Calculated properties

Compound, Space group, Case, Functional, Remark, Result, expt.
Zr4Pt4PbGeSn2, Cm, -, r2SCAN+rVV10, doubtful: it includes the strain energy of another functional's geometry, energy relative to the composition-weighted average of Zr₂Pt₂GeSn and Zr₂Pt₂PbSn in their R3m forms 3.360 meV/atom, -
Rh2PdSn, I4/mmm, -, OFR2, -, electronic density of states near the Fermi level (within about 0.2 eV) 1.321 states/eV per atom; average band velocity magnitude at E_F 2.553 10⁵ m/s, -
trigonal Y₂CN₂O₂, P-3m1, -, PET-OMAD-S (machine-learned potential), -, volume 14 Å3/atom, -
orthorhombic Be₂Cd₂SeTe₃, Amm2, -, HISS+SOC, -, calculated electronic band gap 2.0 eV, -
orthorhombic TaNb₃V₄Al₄, Pmm2, -0.5% equibiaxial strain in (001), r²SCAN, -, wavenumber of the lowest-lying optical phonon at the Brillouin zone centre (negative if imaginary) 96.68 cm^-1, -
cubic Cd₃HgO₄, Pm-3m, -, r²SCAN, -, electronic density of states near the Fermi level (within about 0.4 eV) 0.097 states/eV per atom; highest Γ-point phonon frequency of the simulation cell 376.9 cm^-1; energy relative to the composition-weighted average of CdO and HgO in their Fm-3m forms 7.743 meV/atom, -
trigonal SrGa₂H₂, P-3m1, -, DFT-LDA, -, calculated electronic band gap 0.0 eV, -
GaP (gallium(III) phosphide), -, -, GGA-PBEsol, -, volume 20 Å3/atom, volume = 20.24 Å³/atom (diffraction)
rhombohedral Zn₅S₂SeTe₂, R3m, -, AK13, -, m_h* (harmonic average over directions) 0.417 m0, -
orthorhombic Y₄AsBi₃, Cmmm, -, mBEEF, -, ΔE_f -1.2 eV/atom, -
monoclinic CoNi₂Fe₃, C2/m, -, SevenNet-0 (machine-learned potential), -, volume 11 Å3/atom, -
rhombohedral Sc₂CuZn₃, R-3m, -, PET-OMat-S (machine-learned potential), -, ΔE_f -0.3 eV/atom, -
monoclinic La₃Y₃Bi₃Te₂Se, Cm, at 3 GPa, r²SCAN, without LO-TO splitting, highest optical phonon frequency at Γ 170 cm^-1, -
tetragonal MnFeAl₂, P4/mmm, +2% biaxial (100) strain at constant perpendicular cell length, GGA-PBEsol, -, magnetic moment per atom 0.6 Bohr magnetons per atom, "unstrained MnFeAl2 (alloy, Pm-3m): saturation moment per atom = 0.44 μB (2 K, SQUID)"
1T-niobium diselenide, -, at 8 GPa, GFN1-xTB (tight binding), -, volume 16 Å3/atom, NbSe2 (P-6m2) at ambient pressure: volume = 21.56 Å³/atom (diffraction)
rhombohedral HfSi₃C₄, R3m, -, RPA@r2SCAN, -, ΔE_f -0.2 eV/atom, -